GW (G0W0 from r2SCAN) predicts that barite-type strontium sulphate has a calculated least direct gap of 9.73 eV, a quasiparticle weight at valence top of 0.81, a quasiparticle weight at conduction bottom of 0.87, a calculated band gap with spin-orbit coupling of 9.65 eV and a calculated least direct gap with spin-orbit coupling of 9.73 eV.
DFT-r2SCAN predicts that orthorhombic PdCrO₄ in Cmcm, orthorhombic has a calculated least direct gap of 0.97 eV.
DFT-HSE06 gives monoclinic SnH₂F₂ in P2₁, monoclinic a calculated least direct gap of 5.14 eV, a calculated band gap with spin-orbit coupling of 4.68 eV and a calculated least direct gap with spin-orbit coupling of 5.06 eV.
DFT-HSE06 predicts that trigonal Cs₂RbH₃ in P-3m1, trigonal has a calculated least direct gap of 3.36 eV and a calculated band gap with spin-orbit coupling of 3.34 eV.
DFT-HSE06 gives YBi2MnO6 in P1 a calculated least direct gap of 3.32 eV and a calculated band gap with spin-orbit coupling of 3.04 eV.
DFT-HSE06 predicts that monoclinic Ge(TeO₃)₂ in P2₁/c, monoclinic has a calculated least direct gap of 5.45 eV, a calculated band gap with spin-orbit coupling of 5.30 eV and a calculated least direct gap with spin-orbit coupling of 5.38 eV.
DFT-HSE06 predicts that La5Ge3N9 in Aea2 has a calculated least direct gap of 3.25 eV and a calculated band gap with spin-orbit coupling of 3.13 eV.
DFT-HSE06 gives tetragonal MgMnInO₄ in P4₁22, tetragonal a calculated least direct gap of 2.65 eV.
DFT-HSE06 gives orthorhombic dirubidium tetrathiomolybdate in Pnma, orthorhombic a calculated least direct gap of 2.29 eV and a calculated band gap with spin-orbit coupling of 2.29 eV.
DFT-HSE06 predicts that monoclinic C₃H₈ClNO₄ in P2₁/c, monoclinic has a calculated least direct gap of 8.24 eV and a calculated band gap with spin-orbit coupling of 8.17 eV.
DFT-HSE06 gives NaAg2PuCl6 in R-3 a calculated least direct gap of 3.54 eV.
DFT-HSE06 gives Sr3Al2HfO8 in P-3m1 a calculated least direct gap of 5.31 eV, a calculated band gap with spin-orbit coupling of 5.22 eV and a calculated least direct gap with spin-orbit coupling of 5.30 eV.
DFT-HSE06 gives monoclinic C₆H₁₂N₄O₆ in P2₁/c, monoclinic a calculated least direct gap of 3.93 eV and a calculated band gap with spin-orbit coupling of 3.93 eV.
DFT-HSE06 gives monoclinic Ag₃PS₃ in P2₁/c, monoclinic a calculated least direct gap of 2.33 eV and a calculated band gap with spin-orbit coupling of 2.25 eV.
DFT-HSE06 gives orthorhombic LaSbS₃ in Pnma, orthorhombic a calculated least direct gap of 1.70 eV, a calculated band gap with spin-orbit coupling of 1.54 eV and a calculated least direct gap with spin-orbit coupling of 1.66 eV.
DFT-HSE06 predicts that K2Ru3O8 in C2/m has a calculated least direct gap of 1.47 eV.
r2SCAN+rVV10 gives tetragonal Rb₃PaSe₈ in I-42m, tetragonal a calculated least direct gap of 1.51 eV and a calculated band gap with spin-orbit coupling of 1.25 eV.
DFT-HSE06 gives tetragonal chromium trifluoride in P4/mbm, tetragonal a calculated least direct gap of 5.07 eV.
DFT-HSE06 predicts that CsNiCr2O8 in P-1 has a calculated least direct gap of 1.96 eV.
DFT-HSE06 gives triclinic CoAs₂Te₂O₁₀ in P-1, triclinic a calculated least direct gap of 3.59 eV and a calculated band gap with spin-orbit coupling of 3.48 eV.
DFT-HSE06 predicts that perovskite NGO (remark: 4f levels left out) has a calculated least direct gap of 5.67 eV. In the lab, it shows a smallest direct gap of 6.29 eV (generalized ellipsometry).
DFT-HSE06 gives tetragonal ZnFe₂F₆ in P4₂/mnm, tetragonal a calculated least direct gap of 3.24 eV.
DFT-HSE06 gives orthorhombic calcium selenogallate in Cccm, orthorhombic a calculated least direct gap of 2.86 eV and a calculated band gap with spin-orbit coupling of 2.65 eV.
r2SCAN+U predicts that orthorhombic NiGaAlO₄ in Imma, orthorhombic has a calculated least direct gap of 2.73 eV.
r2SCAN+rVV10 predicts that rhombohedral magnesium telluride in R-3m, rhombohedral has a calculated least direct gap of 2.73 eV and a calculated band gap with spin-orbit coupling of 2.33 eV. Measurements on MgTe (zincblende, F-43m) find a band gap of 3.4 eV (direct, low temperature).
DFT-HSE06 predicts that monoclinic GaSbTe₃ in P2₁/m, monoclinic has a calculated least direct gap of 0.72 eV, a calculated band gap with spin-orbit coupling of 0.46 eV and a calculated least direct gap with spin-orbit coupling of 0.61 eV.
DFT-HSE06 gives Ba2P6O17 in P21 a calculated least direct gap of 7.44 eV and a calculated band gap with spin-orbit coupling of 7.44 eV.
DFT-HSE06 gives Cu2InAlTe4 in I-4 a calculated least direct gap of 1.55 eV, a calculated band gap with spin-orbit coupling of 1.31 eV and a calculated least direct gap with spin-orbit coupling of 1.31 eV.
DFT-HSE06 gives triclinic C₁₂H₈AgF₃N₂O₄S in P-1, triclinic a calculated least direct gap of 3.26 eV and a calculated band gap with spin-orbit coupling of 3.23 eV.
DFT-HSE06 predicts that monoclinic ZnP₂S₆ in C2/c, monoclinic has a calculated least direct gap of 3.05 eV and a calculated band gap with spin-orbit coupling of 3.05 eV.
DFT-HSE06 gives TlWSbO6 in Ima2 a calculated least direct gap of 4.37 eV, a calculated band gap with spin-orbit coupling of 4.16 eV and a calculated least direct gap with spin-orbit coupling of 4.31 eV.
DFT-HSE06 predicts that rhombohedral Tl₂CdSnBr₆ in R3, rhombohedral has a calculated least direct gap of 2.95 eV, a calculated band gap with spin-orbit coupling of 2.39 eV and a calculated least direct gap with spin-orbit coupling of 2.90 eV.